According to Boltzmann equation in PET-MAD, on a structure that the potential relaxed and DFT didn't, ordered Bi3Sb1.5As0.5 (space group R3m, No. 160) (temperature: 300) has a mean phonon thermal conductivity κph at room temperature from the Peierls-Boltzmann equation with a learned interatomic potential of 2.74 W m-1 K-1, a κL,avg (300 K, isotopically pure, BTE, MLIP) of 2.74 W m-1 K-1, a mean relative phonon linewidth at room temperature (BTE, machine-learning potential) of 0.86 %, an off-diagonal fraction κOD/κL at room temperature (phonon Boltzmann transport, MLFF) of 3.00 %, a MLIP-BTE ratio of four-phonon to total scattering for heat-conducting modes at room temperature of 28.8 % and a phonon mean free path at which the normalized cumulative κL reaches 0.5 (BTE with an MLFF, T = 300 K) of 25.5 nm.
According to Boltzmann equation in PET-MAD, on a structure that the potential relaxed and DFT didn't, Na6ZnO4 (space group P6_3mc, No. 186) (temperature: 300) has a mean phonon thermal conductivity κph at room temperature from the Peierls-Boltzmann equation with a learned interatomic potential of 2.57 W m-1 K-1, a MLIP-BTE lattice thermal conductivity κL in the best-conducting direction at room temperature of 2.82 W m-1 K-1, a LTC in the most thermally resistive direction at room temperature from the phonon Boltzmann equation with MLIP force constants of 2.44 W m-1 K-1, a ratio of largest to smallest principal lattice thermal conductivity at room temperature from the phonon Boltzmann equation with a machine-learnt potential of 1.15, a κL,avg (300 K, isotopically pure, BTE, MLIP) of 2.58 W m-1 K-1 and a mean relative phonon linewidth at room temperature (BTE, machine-learning potential) of 4.90 %.
At the Boltzmann equation in PET-MAD, on a structure that the potential relaxed and DFT didn't level, Bi3SbO7 (space group P-1, No. 2) (temperature: 300) shows a mean phonon thermal conductivity κph at room temperature from the Peierls-Boltzmann equation with a learned interatomic potential of 1.33 W m-1 K-1, a MLIP-BTE lattice thermal conductivity κL in the best-conducting direction at room temperature of 1.77 W m-1 K-1, a LTC in the most thermally resistive direction at room temperature from the phonon Boltzmann equation with MLIP force constants of 0.91 W m-1 K-1, a ratio of largest to smallest principal lattice thermal conductivity at room temperature from the phonon Boltzmann equation with a machine-learnt potential of 1.95, a κL,avg (300 K, isotopically pure, BTE, MLIP) of 1.33 W m-1 K-1 and a mean relative phonon linewidth at room temperature (BTE, machine-learning potential) of 5.42 %.
At the Boltzmann equation in PET-MAD, on a structure that the potential relaxed and DFT didn't level, Mg2BeTa6O11 (space group P3m1, No. 156) (temperature: 300) shows a mean phonon thermal conductivity κph at room temperature from the Peierls-Boltzmann equation with a learned interatomic potential of 5.63 W m-1 K-1, a MLIP-BTE lattice thermal conductivity κL in the best-conducting direction at room temperature of 6.03 W m-1 K-1, a LTC in the most thermally resistive direction at room temperature from the phonon Boltzmann equation with MLIP force constants of 4.82 W m-1 K-1, a ratio of largest to smallest principal lattice thermal conductivity at room temperature from the phonon Boltzmann equation with a machine-learnt potential of 1.25, a κL,avg (300 K, isotopically pure, BTE, MLIP) of 5.66 W m-1 K-1 and a mean relative phonon linewidth at room temperature (BTE, machine-learning potential) of 1.18 %.
At the Boltzmann equation in PET-MAD, on a structure that the potential relaxed and DFT didn't level, ZnO (space group P6_3mc, No. 186) (temperature: 300) shows a mean phonon thermal conductivity κph at room temperature from the Peierls-Boltzmann equation with a learned interatomic potential of 41.36 W m-1 K-1, a MLIP-BTE lattice thermal conductivity κL in the best-conducting direction at room temperature of 42.81 W m-1 K-1, a LTC in the most thermally resistive direction at room temperature from the phonon Boltzmann equation with MLIP force constants of 38.45 W m-1 K-1, a ratio of largest to smallest principal lattice thermal conductivity at room temperature from the phonon Boltzmann equation with a machine-learnt potential of 1.11, a κL,avg (300 K, isotopically pure, BTE, MLIP) of 46.46 W m-1 K-1 and a mean relative phonon linewidth at room temperature (BTE, machine-learning potential) of 0.67 %. Experiment gives ZnO (wurtzite, P63mc) a thermal conductivity of 60 W/(m K) (300 K).
At the Boltzmann equation in PET-MAD, on a structure that the potential relaxed and DFT didn't level, 2H-LiNbSe2 (temperature: 300) shows a mean phonon thermal conductivity κph at room temperature from the Peierls-Boltzmann equation with a learned interatomic potential of 10.67 W m-1 K-1, a MLIP-BTE lattice thermal conductivity κL in the best-conducting direction at room temperature of 14.31 W m-1 K-1, a LTC in the most thermally resistive direction at room temperature from the phonon Boltzmann equation with MLIP force constants of 3.39 W m-1 K-1, a ratio of largest to smallest principal lattice thermal conductivity at room temperature from the phonon Boltzmann equation with a machine-learnt potential of 4.22, a κL,avg (300 K, isotopically pure, BTE, MLIP) of 11.32 W m-1 K-1 and a mean relative phonon linewidth at room temperature (BTE, machine-learning potential) of 1.97 %.
According to Boltzmann equation in PET-MAD, on a structure that the potential relaxed and DFT didn't, Tl2CaTe2 (space group R-3m) (temperature: 300) has a mean phonon thermal conductivity κph at room temperature from the Peierls-Boltzmann equation with a learned interatomic potential of 0.96 W m-1 K-1, a MLIP-BTE lattice thermal conductivity κL in the best-conducting direction at room temperature of 1.13 W m-1 K-1, a LTC in the most thermally resistive direction at room temperature from the phonon Boltzmann equation with MLIP force constants of 0.61 W m-1 K-1, a ratio of largest to smallest principal lattice thermal conductivity at room temperature from the phonon Boltzmann equation with a machine-learnt potential of 1.84, a κL,avg (300 K, isotopically pure, BTE, MLIP) of 0.96 W m-1 K-1 and a mean relative phonon linewidth at room temperature (BTE, machine-learning potential) of 3.07 %.
According to Boltzmann equation in PET-MAD, on a structure that the potential relaxed and DFT didn't, Cu2Pa4O11 (space group C222_1, No. 20) (temperature: 300) has a mean phonon thermal conductivity κph at room temperature from the Peierls-Boltzmann equation with a learned interatomic potential of 1.20 W m-1 K-1, a MLIP-BTE lattice thermal conductivity κL in the best-conducting direction at room temperature of 1.31 W m-1 K-1, a LTC in the most thermally resistive direction at room temperature from the phonon Boltzmann equation with MLIP force constants of 1.04 W m-1 K-1, a ratio of largest to smallest principal lattice thermal conductivity at room temperature from the phonon Boltzmann equation with a machine-learnt potential of 1.26, a κL,avg (300 K, isotopically pure, BTE, MLIP) of 1.20 W m-1 K-1 and a mean relative phonon linewidth at room temperature (BTE, machine-learning potential) of 4.49 %.
According to Boltzmann equation in PET-MAD, on a structure that the potential relaxed and DFT didn't, RbAlO2 (space group Pbca, No. 61) (temperature: 300) has a mean phonon thermal conductivity κph at room temperature from the Peierls-Boltzmann equation with a learned interatomic potential of 1.90 W m-1 K-1, a MLIP-BTE lattice thermal conductivity κL in the best-conducting direction at room temperature of 2.03 W m-1 K-1, a LTC in the most thermally resistive direction at room temperature from the phonon Boltzmann equation with MLIP force constants of 1.74 W m-1 K-1, a ratio of largest to smallest principal lattice thermal conductivity at room temperature from the phonon Boltzmann equation with a machine-learnt potential of 1.17, a κL,avg (300 K, isotopically pure, BTE, MLIP) of 1.90 W m-1 K-1 and a mean relative phonon linewidth at room temperature (BTE, machine-learning potential) of 7.69 %.
According to Boltzmann equation in PET-MAD, on a structure that the potential relaxed and DFT didn't, Cu3AuO2 (space group I4132) (temperature: 300) has a mean phonon thermal conductivity κph at room temperature from the Peierls-Boltzmann equation with a learned interatomic potential of 1.71 W m-1 K-1, a MLIP-BTE lattice thermal conductivity κL in the best-conducting direction at room temperature of 1.71 W m-1 K-1, a LTC in the most thermally resistive direction at room temperature from the phonon Boltzmann equation with MLIP force constants of 1.71 W m-1 K-1, a ratio of largest to smallest principal lattice thermal conductivity at room temperature from the phonon Boltzmann equation with a machine-learnt potential of 1.00, a κL,avg (300 K, isotopically pure, BTE, MLIP) of 1.73 W m-1 K-1 and a mean relative phonon linewidth at room temperature (BTE, machine-learning potential) of 4.41 %.
At the Boltzmann equation in PET-MAD, on a structure that the potential relaxed and DFT didn't level, CdS2 (space group Pnnm, No. 58) (temperature: 300) shows a mean phonon thermal conductivity κph at room temperature from the Peierls-Boltzmann equation with a learned interatomic potential of 3.15 W m-1 K-1, a MLIP-BTE lattice thermal conductivity κL in the best-conducting direction at room temperature of 3.61 W m-1 K-1, a LTC in the most thermally resistive direction at room temperature from the phonon Boltzmann equation with MLIP force constants of 2.73 W m-1 K-1, a ratio of largest to smallest principal lattice thermal conductivity at room temperature from the phonon Boltzmann equation with a machine-learnt potential of 1.33, a κL,avg (300 K, isotopically pure, BTE, MLIP) of 3.17 W m-1 K-1 and a mean relative phonon linewidth at room temperature (BTE, machine-learning potential) of 3.75 %.
At the Boltzmann equation in PET-MAD, on a structure that the potential relaxed and DFT didn't level, PtHf2O6 (space group P4_2/mnm, No. 136) (temperature: 300) shows a mean phonon thermal conductivity κph at room temperature from the Peierls-Boltzmann equation with a learned interatomic potential of 17.40 W m-1 K-1, a MLIP-BTE lattice thermal conductivity κL in the best-conducting direction at room temperature of 18.17 W m-1 K-1, a LTC in the most thermally resistive direction at room temperature from the phonon Boltzmann equation with MLIP force constants of 17.02 W m-1 K-1, a ratio of largest to smallest principal lattice thermal conductivity at room temperature from the phonon Boltzmann equation with a machine-learnt potential of 1.07, a κL,avg (300 K, isotopically pure, BTE, MLIP) of 17.50 W m-1 K-1 and a mean relative phonon linewidth at room temperature (BTE, machine-learning potential) of 1.18 %.
According to Boltzmann equation in PET-MAD, on a structure that the potential relaxed and DFT didn't, CuScGa2O2N2 (space group P-3m1, No. 164) (temperature: 300) has a mean phonon thermal conductivity κph at room temperature from the Peierls-Boltzmann equation with a learned interatomic potential of 37.50 W m-1 K-1, a MLIP-BTE lattice thermal conductivity κL in the best-conducting direction at room temperature of 42.16 W m-1 K-1, a LTC in the most thermally resistive direction at room temperature from the phonon Boltzmann equation with MLIP force constants of 28.18 W m-1 K-1, a ratio of largest to smallest principal lattice thermal conductivity at room temperature from the phonon Boltzmann equation with a machine-learnt potential of 1.50, a κL,avg (300 K, isotopically pure, BTE, MLIP) of 39.21 W m-1 K-1 and a mean relative phonon linewidth at room temperature (BTE, machine-learning potential) of 0.92 %.
According to Boltzmann equation in PET-MAD, on a structure that the potential relaxed and DFT didn't, Cu2ZnGeTe4 (space group Pc, No. 7) (temperature: 300) has a mean phonon thermal conductivity κph at room temperature from the Peierls-Boltzmann equation with a learned interatomic potential of 7.75 W m-1 K-1, a MLIP-BTE lattice thermal conductivity κL in the best-conducting direction at room temperature of 8.33 W m-1 K-1, a LTC in the most thermally resistive direction at room temperature from the phonon Boltzmann equation with MLIP force constants of 7.44 W m-1 K-1, a ratio of largest to smallest principal lattice thermal conductivity at room temperature from the phonon Boltzmann equation with a machine-learnt potential of 1.12, a κL,avg (300 K, isotopically pure, BTE, MLIP) of 7.91 W m-1 K-1 and a mean relative phonon linewidth at room temperature (BTE, machine-learning potential) of 1.22 %. Measurements on Cu2ZnGeTe4 (I-4) find a thermal conductivity of 3.8 W/(m K) (295 K, less the electrons' part, lattice part).
At the Boltzmann equation in PET-OMat, on a structure that the potential relaxed and DFT didn't level, Cr2F5 (space group C2/c, No. 15) (temperature: 300) shows a mean phonon thermal conductivity κph at room temperature from the Peierls-Boltzmann equation with a learned interatomic potential of 2.96 W m-1 K-1, a MLIP-BTE lattice thermal conductivity κL in the best-conducting direction at room temperature of 3.88 W m-1 K-1, a LTC in the most thermally resistive direction at room temperature from the phonon Boltzmann equation with MLIP force constants of 1.81 W m-1 K-1, a ratio of largest to smallest principal lattice thermal conductivity at room temperature from the phonon Boltzmann equation with a machine-learnt potential of 2.15, a κL,avg (300 K, isotopically pure, BTE, MLIP) of 2.97 W m-1 K-1 and a mean relative phonon linewidth at room temperature (BTE, machine-learning potential) of 4.48 %.
According to Boltzmann equation in PET-OMat, on a structure that the potential relaxed and DFT didn't, Nd2NiO4 (space group P4_2/ncm, No. 138) (temperature: 300) has a mean phonon thermal conductivity κph at room temperature from the Peierls-Boltzmann equation with a learned interatomic potential of 2.42 W m-1 K-1, a MLIP-BTE lattice thermal conductivity κL in the best-conducting direction at room temperature of 2.46 W m-1 K-1, a LTC in the most thermally resistive direction at room temperature from the phonon Boltzmann equation with MLIP force constants of 2.35 W m-1 K-1, a ratio of largest to smallest principal lattice thermal conductivity at room temperature from the phonon Boltzmann equation with a machine-learnt potential of 1.05, a κL,avg (300 K, isotopically pure, BTE, MLIP) of 2.43 W m-1 K-1 and a mean relative phonon linewidth at room temperature (BTE, machine-learning potential) of 5.12 %.
At the Boltzmann equation in PET-MAD, on a structure that the potential relaxed and DFT didn't level, KTaTe2 (space group P6_3/mmc, No. 194) (temperature: 300) shows a mean phonon thermal conductivity κph at room temperature from the Peierls-Boltzmann equation with a learned interatomic potential of 3.54 W m-1 K-1, a MLIP-BTE lattice thermal conductivity κL in the best-conducting direction at room temperature of 4.26 W m-1 K-1, a LTC in the most thermally resistive direction at room temperature from the phonon Boltzmann equation with MLIP force constants of 2.10 W m-1 K-1, a ratio of largest to smallest principal lattice thermal conductivity at room temperature from the phonon Boltzmann equation with a machine-learnt potential of 2.03, a κL,avg (300 K, isotopically pure, BTE, MLIP) of 3.57 W m-1 K-1 and a mean relative phonon linewidth at room temperature (BTE, machine-learning potential) of 1.28 %.
According to Boltzmann equation in PET-OMat, on a structure that the potential relaxed and DFT didn't, Cu3FeRh2O6 (space group P-3m1, No. 164) (temperature: 300) has a mean phonon thermal conductivity κph at room temperature from the Peierls-Boltzmann equation with a learned interatomic potential of 27.40 W m-1 K-1, a MLIP-BTE lattice thermal conductivity κL in the best-conducting direction at room temperature of 29.61 W m-1 K-1, a LTC in the most thermally resistive direction at room temperature from the phonon Boltzmann equation with MLIP force constants of 26.30 W m-1 K-1, a ratio of largest to smallest principal lattice thermal conductivity at room temperature from the phonon Boltzmann equation with a machine-learnt potential of 1.13, a κL,avg (300 K, isotopically pure, BTE, MLIP) of 28.16 W m-1 K-1 and a mean relative phonon linewidth at room temperature (BTE, machine-learning potential) of 2.64 %.
At the Boltzmann equation in PET-MAD, on a structure that the potential relaxed and DFT didn't level, SnO2 (space group P2/m, No. 10) (temperature: 300) shows a mean phonon thermal conductivity κph at room temperature from the Peierls-Boltzmann equation with a learned interatomic potential of 19.93 W m-1 K-1, a MLIP-BTE lattice thermal conductivity κL in the best-conducting direction at room temperature of 34.01 W m-1 K-1, a LTC in the most thermally resistive direction at room temperature from the phonon Boltzmann equation with MLIP force constants of 11.97 W m-1 K-1, a ratio of largest to smallest principal lattice thermal conductivity at room temperature from the phonon Boltzmann equation with a machine-learnt potential of 2.84, a κL,avg (300 K, isotopically pure, BTE, MLIP) of 21.07 W m-1 K-1 and a mean relative phonon linewidth at room temperature (BTE, machine-learning potential) of 0.75 %. In the lab, SnO2 (P42/mnm) shows a thermal conductivity of 30.3 W/(m K) (ceramic, 311 K, 98% SnO2, bulk density 6.62 g/cm3).
According to Boltzmann equation in PET-MAD, on a structure that the potential relaxed and DFT didn't, ZnAl3ZrN5 (space group R3m, No. 160) (temperature: 300) has a mean phonon thermal conductivity κph at room temperature from the Peierls-Boltzmann equation with a learned interatomic potential of 28.53 W m-1 K-1, a MLIP-BTE lattice thermal conductivity κL in the best-conducting direction at room temperature of 37.42 W m-1 K-1, a LTC in the most thermally resistive direction at room temperature from the phonon Boltzmann equation with MLIP force constants of 10.73 W m-1 K-1, a ratio of largest to smallest principal lattice thermal conductivity at room temperature from the phonon Boltzmann equation with a machine-learnt potential of 3.49, a κL,avg (300 K, isotopically pure, BTE, MLIP) of 29.18 W m-1 K-1 and a mean relative phonon linewidth at room temperature (BTE, machine-learning potential) of 1.14 %.
According to Boltzmann equation in PET-MAD, on a structure that the potential relaxed and DFT didn't, Rb3TlRe4Se10 (space group R3, No. 146) (temperature: 300) has a mean phonon thermal conductivity κph at room temperature from the Peierls-Boltzmann equation with a learned interatomic potential of 0.23 W m-1 K-1, a MLIP-BTE lattice thermal conductivity κL in the best-conducting direction at room temperature of 0.23 W m-1 K-1, a LTC in the most thermally resistive direction at room temperature from the phonon Boltzmann equation with MLIP force constants of 0.23 W m-1 K-1, a ratio of largest to smallest principal lattice thermal conductivity at room temperature from the phonon Boltzmann equation with a machine-learnt potential of 1.01, a κL,avg (300 K, isotopically pure, BTE, MLIP) of 0.23 W m-1 K-1 and a mean relative phonon linewidth at room temperature (BTE, machine-learning potential) of 4.50 %.
According to Boltzmann equation in PET-MAD, on a structure that the potential relaxed and DFT didn't, B5As4P (space group I-4, No. 82) (temperature: 300) has a mean phonon thermal conductivity κph at room temperature from the Peierls-Boltzmann equation with a learned interatomic potential of 258.14 W m-1 K-1, a MLIP-BTE lattice thermal conductivity κL in the best-conducting direction at room temperature of 260.47 W m-1 K-1, a LTC in the most thermally resistive direction at room temperature from the phonon Boltzmann equation with MLIP force constants of 256.98 W m-1 K-1, a ratio of largest to smallest principal lattice thermal conductivity at room temperature from the phonon Boltzmann equation with a machine-learnt potential of 1.01, a κL,avg (300 K, isotopically pure, BTE, MLIP) of 268.17 W m-1 K-1 and a mean relative phonon linewidth at room temperature (BTE, machine-learning potential) of 0.11 %.
At the Boltzmann equation in PET-OMat, on a structure that the potential relaxed and DFT didn't level, NaNpSbO6 (space group P312, No. 149) (temperature: 300) shows a mean phonon thermal conductivity κph at room temperature from the Peierls-Boltzmann equation with a learned interatomic potential of 4.51 W m-1 K-1, a MLIP-BTE lattice thermal conductivity κL in the best-conducting direction at room temperature of 6.24 W m-1 K-1, a LTC in the most thermally resistive direction at room temperature from the phonon Boltzmann equation with MLIP force constants of 1.05 W m-1 K-1, a ratio of largest to smallest principal lattice thermal conductivity at room temperature from the phonon Boltzmann equation with a machine-learnt potential of 5.91, a κL,avg (300 K, isotopically pure, BTE, MLIP) of 4.52 W m-1 K-1 and a mean relative phonon linewidth at room temperature (BTE, machine-learning potential) of 3.20 %.
At the Boltzmann equation in PET-MAD, on a structure that the potential relaxed and DFT didn't level, GaAl3N4 (space group I-42m) (temperature: 300) shows a mean phonon thermal conductivity κph at room temperature from the Peierls-Boltzmann equation with a learned interatomic potential of 100.19 W m-1 K-1, a MLIP-BTE lattice thermal conductivity κL in the best-conducting direction at room temperature of 103.26 W m-1 K-1, a LTC in the most thermally resistive direction at room temperature from the phonon Boltzmann equation with MLIP force constants of 94.04 W m-1 K-1, a ratio of largest to smallest principal lattice thermal conductivity at room temperature from the phonon Boltzmann equation with a machine-learnt potential of 1.10, a κL,avg (300 K, isotopically pure, BTE, MLIP) of 104.54 W m-1 K-1 and a mean relative phonon linewidth at room temperature (BTE, machine-learning potential) of 0.25 %.
At the Boltzmann equation in PET-MAD, on a structure that the potential relaxed and DFT didn't level, pirquitasite (Ag2ZnSnS4) (space group I-4, No. 82) (temperature: 300) shows a mean phonon thermal conductivity κph at room temperature from the Peierls-Boltzmann equation with a learned interatomic potential of 0.76 W m-1 K-1, a MLIP-BTE lattice thermal conductivity κL in the best-conducting direction at room temperature of 0.79 W m-1 K-1, a LTC in the most thermally resistive direction at room temperature from the phonon Boltzmann equation with MLIP force constants of 0.70 W m-1 K-1, a ratio of largest to smallest principal lattice thermal conductivity at room temperature from the phonon Boltzmann equation with a machine-learnt potential of 1.13, a κL,avg (300 K, isotopically pure, BTE, MLIP) of 0.76 W m-1 K-1 and a mean relative phonon linewidth at room temperature (BTE, machine-learning potential) of 4.37 %.
According to Boltzmann equation in PET-MAD, on a structure that the potential relaxed and DFT didn't, AlGe4As (space group P3m1, No. 156) (temperature: 300) has a mean phonon thermal conductivity κph at room temperature from the Peierls-Boltzmann equation with a learned interatomic potential of 35.55 W m-1 K-1, a MLIP-BTE lattice thermal conductivity κL in the best-conducting direction at room temperature of 38.37 W m-1 K-1, a LTC in the most thermally resistive direction at room temperature from the phonon Boltzmann equation with MLIP force constants of 29.90 W m-1 K-1, a ratio of largest to smallest principal lattice thermal conductivity at room temperature from the phonon Boltzmann equation with a machine-learnt potential of 1.28, a κL,avg (300 K, isotopically pure, BTE, MLIP) of 38.40 W m-1 K-1 and a mean relative phonon linewidth at room temperature (BTE, machine-learning potential) of 0.43 %.
According to Boltzmann equation in PET-OMAD, on a structure that the potential relaxed and DFT didn't, Cd2AsI (space group I-42d, No. 122) (temperature: 300) has a mean phonon thermal conductivity κph at room temperature from the Peierls-Boltzmann equation with a learned interatomic potential of 0.75 W m-1 K-1, a MLIP-BTE lattice thermal conductivity κL in the best-conducting direction at room temperature of 0.76 W m-1 K-1, a LTC in the most thermally resistive direction at room temperature from the phonon Boltzmann equation with MLIP force constants of 0.71 W m-1 K-1, a ratio of largest to smallest principal lattice thermal conductivity at room temperature from the phonon Boltzmann equation with a machine-learnt potential of 1.07, a κL,avg (300 K, isotopically pure, BTE, MLIP) of 0.75 W m-1 K-1 and a mean relative phonon linewidth at room temperature (BTE, machine-learning potential) of 6.97 %.
According to Boltzmann equation in PET-MAD, on a structure that the potential relaxed and DFT didn't, AgLa2AuO6 (space group Pma2, No. 28) (temperature: 300) has a mean phonon thermal conductivity κph at room temperature from the Peierls-Boltzmann equation with a learned interatomic potential of 7.47 W m-1 K-1, a MLIP-BTE lattice thermal conductivity κL in the best-conducting direction at room temperature of 9.81 W m-1 K-1, a LTC in the most thermally resistive direction at room temperature from the phonon Boltzmann equation with MLIP force constants of 6.29 W m-1 K-1, a ratio of largest to smallest principal lattice thermal conductivity at room temperature from the phonon Boltzmann equation with a machine-learnt potential of 1.56, a κL,avg (300 K, isotopically pure, BTE, MLIP) of 7.48 W m-1 K-1 and a mean relative phonon linewidth at room temperature (BTE, machine-learning potential) of 1.69 %.
According to Boltzmann equation in PET-OMat, on a structure that the potential relaxed and DFT didn't, MnAl2O4 (space group Fd-3m) (temperature: 300) has a mean phonon thermal conductivity κph at room temperature from the Peierls-Boltzmann equation with a learned interatomic potential of 13.06 W m-1 K-1, a MLIP-BTE lattice thermal conductivity κL in the best-conducting direction at room temperature of 13.06 W m-1 K-1, a LTC in the most thermally resistive direction at room temperature from the phonon Boltzmann equation with MLIP force constants of 13.06 W m-1 K-1, a ratio of largest to smallest principal lattice thermal conductivity at room temperature from the phonon Boltzmann equation with a machine-learnt potential of 1.00, a κL,avg (300 K, isotopically pure, BTE, MLIP) of 13.06 W m-1 K-1 and a mean relative phonon linewidth at room temperature (BTE, machine-learning potential) of 1.60 %.
According to Boltzmann equation in PET-OMat, on a structure that the potential relaxed and DFT didn't, Ba2CaLaMg2TaWN8 (space group P2_1, No. 4) (temperature: 300) has a mean phonon thermal conductivity κph at room temperature from the Peierls-Boltzmann equation with a learned interatomic potential of 2.33 W m-1 K-1, a MLIP-BTE lattice thermal conductivity κL in the best-conducting direction at room temperature of 2.94 W m-1 K-1, a LTC in the most thermally resistive direction at room temperature from the phonon Boltzmann equation with MLIP force constants of 1.63 W m-1 K-1, a ratio of largest to smallest principal lattice thermal conductivity at room temperature from the phonon Boltzmann equation with a machine-learnt potential of 1.81, a κL,avg (300 K, isotopically pure, BTE, MLIP) of 2.34 W m-1 K-1 and a mean relative phonon linewidth at room temperature (BTE, machine-learning potential) of 2.82 %.
At the Boltzmann equation in PET-MAD, on a structure that the potential relaxed and DFT didn't level, Rh2WO6 (space group P-31m, No. 162) (temperature: 300) shows a mean phonon thermal conductivity κph at room temperature from the Peierls-Boltzmann equation with a learned interatomic potential of 25.42 W m-1 K-1, a MLIP-BTE lattice thermal conductivity κL in the best-conducting direction at room temperature of 26.58 W m-1 K-1, a LTC in the most thermally resistive direction at room temperature from the phonon Boltzmann equation with MLIP force constants of 23.09 W m-1 K-1, a ratio of largest to smallest principal lattice thermal conductivity at room temperature from the phonon Boltzmann equation with a machine-learnt potential of 1.15, a κL,avg (300 K, isotopically pure, BTE, MLIP) of 25.55 W m-1 K-1 and a mean relative phonon linewidth at room temperature (BTE, machine-learning potential) of 1.00 %.
According to Boltzmann equation in PET-MAD, on a structure that the potential relaxed and DFT didn't, Zn3BeSe4 (space group P-4m2) (temperature: 300) has a mean phonon thermal conductivity κph at room temperature from the Peierls-Boltzmann equation with a learned interatomic potential of 16.13 W m-1 K-1, a MLIP-BTE lattice thermal conductivity κL in the best-conducting direction at room temperature of 17.12 W m-1 K-1, a LTC in the most thermally resistive direction at room temperature from the phonon Boltzmann equation with MLIP force constants of 14.15 W m-1 K-1, a ratio of largest to smallest principal lattice thermal conductivity at room temperature from the phonon Boltzmann equation with a machine-learnt potential of 1.21, a κL,avg (300 K, isotopically pure, BTE, MLIP) of 17.10 W m-1 K-1 and a mean relative phonon linewidth at room temperature (BTE, machine-learning potential) of 0.82 %.